Crystal & Space group & Theory & Remark & Magnetic moment per atom [μB/atom] & measured \\
\hline
Mg3W2TeO12 & P2/c & HSE06 hybrid DFT & - & 0.00 & - \\
CsPt$_{50}$ & #87 & GGA-PBEsol & - & 0.00 & - \\
CoNi2Si3 & Cmmm & r2SCAN meta-GGA & the magnetic order is undecided & 0.05 & - \\
Sr$_{3}$Co$_{2}$O$_{6}$ & #12 & r2SCAN+U & - & 0.00 & Sr3Co2O6 (R-3c): saturation moment per atom = 0.4091 μB (powder, in a saturating field, SQUID magnetometry) \\